Simulation summary

formula & space group & case & theory & volume per atom [Å^3/atom] & experiment \\
\hline
PbAl2ZrO6 & R32 & - & MACE-MPA-0 (machine-learned potential) & 10.9 & - \\
NbFeCo₃Cu₃ & P4̄m2 & - & PET-OMat-S (machine-learned potential) & 12.1 & - \\
WHfS₄ & P3̄m1 & - & rev-vdW-DF2 & 19.8 & - \\
AlN & P6₃/mmc & - & rVV10 & 15.7 & AlN (P63mc): volume = 10.43 Å³/atom (diffraction) \\
B1 PbS & - & - & DFT-PBEsol & 25.6 & volume = 26.06 Å³/atom (250 K, diffraction) \\
Tl₂MnCoI₆ & P3̄m1 & - & DFT-PBE & 37.4 & - \\
ordered CaSe₀.₂₅Te₀.₇₅ & P4̄m2 & - & DFT-PBEsol & 35.5 & - \\
ordered Sn₀.₅Ge₀.₅O₂ & Cmmm & uniaxial [100] strain of +3% & PET-MAD-S 1.6 (machine-learned potential) & 10.9 & - \\